| Crystal | Symmetry | System | expt. | Theory | Remark | Result |
|---|---|---|---|---|---|---|
| Pt3RhCo6 | P3m1, trigonal | - | - | r2SCAN | - | net magnetic moment 1.3 μB per atom |
| HfTiGe2O8 | C2/m, monoclinic | constrained to the HfSnGe2O8 lattice | - | PBEsol | - | shear modulus (Hill average) 110.4 GPa; Young's modulus (Hill average) 276.1 GPa; Poisson's ratio (Hill average) 0.251; longitudinal speed of sound in a polycrystal 7.220 km/s; transverse speed of sound in a polycrystal 4.165 km/s |
| Mg2Ni3Si Laves phase | - | uniaxial strain ε = -1% along [0001] | - | PET-MAD-S 1.6 (machine-learned potential) | - | energy relative to the unstrained cell 1.043 meV/atom; uniaxial stress, positive in tension -2.525 GPa |
| K2SrCd2Te4 | C2/m, monoclinic | - | - | LDA | - | calculated band gap 1.1 eV |
| Sr3Fe3Si2SbO14 | P321, trigonal | moments aligned in the same direction | Sr3Fe3Si2SbO14 (P321): a = 8.289, c = 5.144 Å (295 K, X-ray powder diffraction) | PBEsol | - | lattice constant a 8.301 Å; lattice constant c 5.147 Å; density 4.500 g/cm³; mean distance to the nearest neighbour 1.852 Å |
| Cu6MgGe | Cmmm, orthorhombic | ordered, space group Cmmm | - | r2SCAN | - | density of states within about 0.4 eV of the Fermi level 0.245 states/eV per atom; energy relative to the P4/mmm order 7.961 meV/atom |
| Sn6AlGaN2 | Amm2, orthorhombic | - | - | r2SCAN | - | volume 21 Å³ per atom |
| Lu3RuGa2Zn3 | P-62m, hexagonal | constrained to the Sc3RuGa2Zn3 lattice | - | PBEsol | - | bulk modulus 125 GPa |
| Al5P2AsSb2 | Imm2, orthorhombic | - | - | TASK | - | mean electron effective mass 0.52 electron masses |
| Lu8O8H7F | R3m, rhombohedral | at a pressure of 15 GPa | - | DD-r²SCANH | - | calculated band gap 5.2 eV |
| C6H13ClN2 | Cmc21, orthorhombic | at a pressure of 1 GPa | - | r²SCAN+D3(BJ) | without LO-TO splitting | highest zone-center phonon frequency 3176 cm⁻¹ |
| YAgCd | C2/m | on the lattice of YAgAl | - | PBEsol | - | density of states within about 0.2 eV of the Fermi level 0.764 states/eV per atom |
| BaSr2MgSb2O | I4mm, tetragonal | - | - | PBEsol | doubtful | hole mass (harmonic mean over directions) 0.335 m_e |
| Na2ZnSnSe4 | I-42m, tetragonal | at a pressure of 1 GPa | - | revTPSS | - | hole mass (harmonic mean over directions) 0.587 m_e |
| Mg2CuAlSe4 | I-4, tetragonal | at a pressure of 6 GPa | - | r2SCAN | doubtful | hole mass (harmonic mean over directions) 0.747 m_e |
| nickel monosilicide (NiSi) | C2/c, monoclinic | - | NiSi (B31 (MnP type), Pnma): density 5.86 g/cm³ | r2SCAN | - | density 6.467 g/cm³; mean distance to the nearest neighbour 2.338 Å; lattice constant a 4.674 Å; lattice constant b 10.49 Å; lattice constant c 4.167 Å; β of the conventional cell 119.2 ° |
| Ba2ScBiO6 | Fm-3m, cubic | - | - | PBEsol | - | Poisson's ratio (Hill average) 0.240; longitudinal speed of sound in a polycrystal 5.913 km/s; transverse speed of sound in a polycrystal 3.457 km/s; elastic Debye temperature 467.3 K |
| La2PdAs2 | P63/mmc, hexagonal | under biaxial strain of +3% in the (0001) plane, other dimensions fixed | - | r2SCAN | - | mean distance to the nearest neighbour 2.950 Å; shortest distance from La to its first shell of neighbours 3.173 Å; longest distance from La to its first shell of neighbours 3.288 Å |
| Ir2CoAl4 | P4/mmm | on the lattice of Cu2CoAl4 | - | WC | - | density of states within about 0.2 eV of the Fermi level 0.436 states/eV per atom; spin polarisation near the Fermi level 13.11 %; largest spin moment on one atom 0.253 μB |
| C18H10Cl2O2S2 | P-1 | at 2 GPa | C18H10Cl2O2S2 (P-1) at ambient pressure: optical gap 2.08 eV (295 K, optical spectroscopy) | HSE06+D3 | - | calculated band gap 1.9 eV |
| hexagonal hafnium diboride | - | uniaxial strain ε = +1% along [1-100] | unstrained HfB2 (P6/mmm): band gap 0 eV (a metal, no gap) | r2SCAN | - | calculated band gap 0.0 eV |
| Nb8Co4SnSb3 | Cm, monoclinic | - | - | HSE06 | doubtful: a missing or small moment may come from starting with too little spin, or none | density of states within about 0.4 eV of the Fermi level 0.468 states/eV per atom |
| NaLiTa2S4 | P-3m1, trigonal | - | - | PET-OMAD-S (machine-learned potential) | - | elastic constant C44 44.44 GPa; Poisson's ratio (Hill average) 0.237; longitudinal speed of sound in a polycrystal 4.770 km/s; transverse speed of sound in a polycrystal 2.800 km/s; elastic Debye temperature 364.2 K |
| Cd5Hg2STe6 | Cm, monoclinic | -2.4% biaxial strain parallel to (001) | - | PET-MAD-S 1.6+D3(BJ) (machine-learned potential) | - | energy relative to the unstrained cell 5.718 meV/atom; mean in-plane stress, positive in tension -1.177 GPa |